Computed values

PBE predicts that the (001) surface of V9Pt (space group P4/mmm) has a surface formation energy of 2.17 J/m2.

the study of doping limits (r²SCAN, against HSE06's band edges) predicts that tetragonal Ba₃Cl₂In₂O₅ (space group I4/mmm, #139) has a p-type pinning energy relative to the VBM of 0.58 eV and a depth of the n-type pinning level below the bottom of the conduction band of 0.09 eV.

Experimentally, CsH (Fm-3m) has a volume of 32.40 Å³/atom (diffraction). r²SCAN+rVV10 predicts that CsH (space group Cmcm) has a volume of 28.2 Å3/atom.

r²SCAN+rVV10 gives orthorhombic BiCo₂Th₂ (space group Pmmn, #59) a magnetic moment of 0.00 μ_B/atom.

PBEsol predicts that tetragonal CaHfLiPd (space group P4/nmm, #129) has a crystallographic density Dx of 6.24 g/cm^3 and a density of states at the Fermi level of 0.61 per eV per atom.

r2SCAN gives tetragonal InPd₆Po₂ (space group P4mm, #99) a crystallographic density Dx of 10.98 g/cm^3, an energy above the convex hull of competing phases of 48 meV per atom, a cohesive energy of the solid of 3.80 eV per atom and a density of states at the Fermi level of 0.51 per eV per atom.

r2SCAN predicts that hexagonal Ca₂Pt (space group P-62m, #189) has a crystallographic density Dx of 5.93 g/cm^3, an energy above the convex hull of competing phases of 13 meV per atom, a cohesive energy of the solid of 4.08 eV per atom and a density of states at the Fermi level of 0.39 per eV per atom.

r2SCAN predicts that Si: the Si(001) surface with 1 As, 2 Cl and 2 H added, structure b7cac4 has an E − E_initial of -5.17 eV.